formula & symmetry & system & functional & atomic volume [Å³ per atom] & experiment \\
\hline
FeZn2Al6 & P-62m & (0001) biaxial strain, ε = -0.5% & PET-OMat-S (machine-learned potential) & 15 & - \\
BaIrGeO6 & P312 & +2% biaxial strain in the (0001) plane & MACE-MPA-0 (machine-learned potential) & 16 & - \\
spinel CuRh2Se4 & - & (100) biaxial strain, ε = -2.25% & MACE-MPA-0 (machine-learned potential) & 20 & - \\
PoBiBr & P3m1 & +2% uniaxial strain along [11-20] & HSE06+D3 & 36 & - \\
Y3Pd2Zn4 & C2/m & - & r2SCAN meta-GGA & 20 & - \\
HfZr3Ti4Ge4 & Amm2 & (010) biaxial strain, ε = -3.6% & r2SCAN meta-GGA & 17 & - \\
KPbGeO3F & P-6m2 & - & r2SCAN meta-GGA & 19 & - \\
P & R-3m & at 6 GPa & r2SCAN+D3(BJ) & 19 & P (Cmce) at ambient pressure: volume = 19.03 Å³/atom (293 K, diffraction) \\
Cr2Pt9Cu & I4/mmm & I4/mmm-ordered, unlike-pair fraction 67% & DFT (PBEsol) & 14 & - \\
Ni4SiGe3 & Pm & (010) biaxial strain, ε = -1.5% & DFT (PBEsol) & 13 & - \\
Mn2Pd4InSn & R-3m & spins ferromagnetic & DFT (PBEsol) & 16 & - \\
HfZrPtTe6 & Cm & - & r2SCAN+rVV10 & 30 & - \\
Mg2HfZrN4 & P2/m & (001) biaxial strain, ε = +2% & PET-OMAD-S+D3(BJ) (machine-learned potential) & 11 & - \\
InAl4AsPSb3 & P1 & - & r2SCAN meta-GGA & 27 & - \\
In6GaAs7 & R3 & - & r2SCAN meta-GGA & 28 & - \\
Fe6GaSi & P-6m2 & - & r2SCAN meta-GGA & 12 & - \\